Calculated properties

With r2SCAN+rVV10, we obtain for S3 Sc1 Sn1 [R3] a calculated Eg of 0.5 eV.
Calculations on Ge5 Li4 Ni5 Ti4 [I-4] with r2SCAN+rVV10 yield an E_form of -0.6 eV/atom.
With r2SCAN+U, we obtain for Ta2V4O9 [P-1] a calculated Kane energy EP of the lowest direct interband transition of 0.01 eV, a calculated absorption onset relative to the band gap of 0.09 eV, a birefringence at 589 nm of 0.453 and a refractive index n (λ = 589 nm) of 3.18.
With HSE06+D3, we obtain for Ag1 Ga1 P2 S6 [P-31c] an E_form of -0.4 eV/atom.
With DFT-HSE06, we obtain for MgCd2Sb2 [P42/nmc] a calculated Eg of 0.8 eV.
Calculations on Ca5 Na2 S8 Si4 [P-3m1] with r2SCAN+rVV10 yield a B0 of 58 GPa.
With Boltzmann equation in r2SCAN, we obtain for Rb1 Sb3 Sn3 [Pnma] (temperature: 300) a directionally averaged lattice thermal conductivity κL at 300 K from the r2SCAN phonon BTE of 0.78 W/mK, a 300 K lattice thermal conductivity (LTC) in the lowest-κ direction from r2SCAN Boltzmann transport calculations of 0.19 W/mK, a κL anisotropy (max/min) at 300 K from the r²SCAN phonon BTE of 8.96, a ⟨Γ/ω⟩ (phonon BTE, r2SCAN, 300 K) of 1.70 % and a fractional contribution of intermode tunnelling to κph at T = 300 K from the phonon Boltzmann equation in r2SCAN of 9.26 %.
With r2SCAN+D4, we obtain for Pt2 Se4 Th1 [I41/a] an E_form of -1.0 eV/atom.
With DFT-PBEsol, we obtain for a (101) slab of Ga6 Rh1 [Ccce] an E_surf of 0.8 J m-2.
Calculations on Cr1 O6 V2 Zr1 [R3] with r2SCAN, at 300 K with vibrations yield an equilibrium volume at 300 K (r2SCAN + phonons) of 10.80 Å^3/atom.
Calculations on Cu2HgTiTe4 [P-42m] (temperature: 900, bands: hse06, carriers: electrons, doping: 19) with phonons at Γ and the response to a field (r2SCAN) yield a relative permittivity εr (static, AMSET input) of 10.7 and an effective polar phonon energy of 11 meV.
With r2SCAN+rVV10, we obtain for BaPtF4 [I4/mcm] an E_form of -2.7 eV/atom.
Calculations on LaTeS [P4/nmm] with DFT-r2SCAN yield a second-largest principal plasma energy ħω_p as a fraction of the largest of 1, a fraction of incident solar radiation absorbed by a flat surface of 49 %, a light transmittance τv of a layer of thickness 10 nm under daylight illumination of 75 %, a quasi-static Q_LSPR (−ε1/ε2) at 633 nm of 0.00, a spectral reflectance at 633 nm of 49 % and a reflectivity difference ΔR between polarisations at λ = 633 nm of 33 points.
With Boltzmann equation in PET-MAD, on a structure that the potential relaxed and DFT didn't, we obtain for Bi2 Ca1 Mg2 [P-3m1] (temperature: 300, grain: 50) an average lattice thermal conductivity at 300 K from the Boltzmann transport equation with a machine-learned potential of 3.98 W/mK, a BTE-calculated κ_latt in the direction of easiest heat flow at 300 K (ML interatomic potential) of 4.02 W/mK, a Boltzmann-transport lattice thermal conductivity κl along the poorest-conducting direction at 300 K from a machine-learned force field of 3.96 W/mK, a max/min LTC anisotropy at 300 K (MLIP-BTE) of 1.02, an orientation-averaged phonon thermal conductivity at 300 K excluding phonon-isotope scattering (BTE with MLIP force constants) of 4.01 W/mK and a MLIP-BTE average phonon linewidth normalized by frequency at 300 K of 1.70 %. Experimentally, Bi2 Ca1 Mg2 (P-3m1) has a thermal conductivity of 2.91 W/(m K) (polycrystal, 295 K, less the electrons' part, measured total less Wiedemann-Franz electronic part).
Calculations on Ta3Al2 [Cmmm] with DFT-r2SCAN yield an average volume per atom of 17 Å^3/atom.
With r2SCAN+rVV10, we obtain for Al1 Bi1 Mg1 Te2 Zn1 [P3m1] a total magnetic moment per atom of 0.0 Bohr magnetons per atom.